| compound | space group | case | theory | remark | result | expt. |
|---|---|---|---|---|---|---|
| Hf₂ZrS₄Se₂ | Cm, #8 | freestanding sheet, 2-layer stack | HISS+SOC | - | calculated Eg (direct) 1.915 eV; hole effective mass (harmonic mean over directions) 0.240 m₀ | - |
| HfZrSnSe6 | R3 | sheet, 2 layers | DFT-PBEsol | doubtful: the gap is so narrow that the bands may be crossed or inverted | calculated Eg (direct) 0.511 eV | - |
| ThP₂S₆ | P4₂/m, #84 | (101) surface, slab thickness = 11.3 Å | r2SCAN+SOC | - | calculated Eg (direct) 2.389 eV | - |
| Ge₂SnF₈ | C2/m, #12 | - | vdW-DF3-opt2 | - | calculated Eg (direct) 3.443 eV | - |
| BaIrAlO6 | P312 | (11-20) surface, 7.6 Å film | DFT-HSE06 | - | calculated Eg (direct) 1.048 eV | - |
| YAgSe₂ | P2₁2₁2₁, #19 | (001) surface, slab thickness = 20.4 Å | optB88-vdW | - | calculated Eg (direct) 1.398 eV | - |
| TiMo₂S₅Se | Cm, #8 | freestanding sheet, 1L | HISS | - | calculated Eg (direct) 0.766 eV | - |
| TlAt | Fm-3m | (001) surface, 14.0 Å film | DFT (LDA) | - | calculated Eg (direct) 1.938 eV | - |
| Fr₂TlAlF₆ | Fm3̄m, #225 | - | DFT-HSE06 | - | calculated Eg (direct) 6.925 eV | - |
| RbCl2 | I4/mmm | (100) surface, 9.0 Å film | HISS | - | calculated Eg (direct) 4.219 eV | - |
| lead metastannate | C2/m, #12 | (110) surface, slab thickness = 12.7 Å | WC | - | calculated Eg (direct) 2.105 eV | bulk PbSnO3 (Fd-3m): band gap = 2.8 eV (powder, UV-vis diffuse reflectance) |
| Sr₂AuSb | Fm3̄m, #225 | (110) surface, slab thickness = 11.0 Å | DFT-HSE06 | - | calculated Eg (direct) 0.916 eV | - |
| SrSn₂Se₃ | - | thin (010)-oriented layer, roughly 11 angstroms thick, using the ordered phase's crystallographic axes, outermost selenium atoms replaced by tellurium | DFT-HSE06 | - | calculated Eg (direct) 1.272 eV | - |
| MgZn₂S₂Te | Imm2, #44 | - | TASK | - | calculated Eg (direct) 2.850 eV | - |
| InGaNSb | Pmn2₁, #31 | (100) surface, slab thickness = 7.6 Å | DFT-PBEsol | - | calculated Eg (direct) 0.887 eV | - |
| Ba₅Sb₄ | Cmce, #64 | (001) surface, slab thickness = 4.5 Å | DFT-HSE06 | - | calculated Eg (direct) 1.156 eV | - |
| RbO₄Br | Pnma, #62 | (100) surface, slab thickness = 9.4 Å | DFT-HSE06 | - | calculated Eg (direct) 5.806 eV | - |
| Cs₂TeCl₄Br₂ | I4/mmm, #139 | (100) surface, slab thickness = 7.5 Å | GW (G₀W₀@r2SCAN) | - | calculated Eg (direct) 5.428 eV | - |
| Sr₂CaBN₃ | P4/mmm, #123 | (110) surface, slab thickness = 7.8 Å | r2SCAN+SOC | - | calculated Eg (direct) 1.430 eV | - |
| NbS2F2 | P-1 | sheet, 2 layers | HSE06+D3 | - | calculated Eg (direct) 2.921 eV | - |
| Ra2TeH2 | I4/mmm | (101) surface, 12.7 Å film | HSEsol | - | calculated Eg (direct) 2.302 eV | - |
| MgCN2 | I-42d | (110) surface, 15.8 Å film | DFT-HSE06 | doubtful: the cells may differ in a second way, such as a distortion that only some of them made, so their differences needn't come from the stated change | calculated Eg (direct) 5.377 eV | - |
| CsYCdBr6 | P312 | (11-20) surface, 14.3 Å film | DFT-HSE06 | - | calculated Eg (direct) 4.340 eV | - |
| CsNa2TaS4 | I-42m | - | DFT (LDA) | - | calculated Eg (direct) 2.413 eV | - |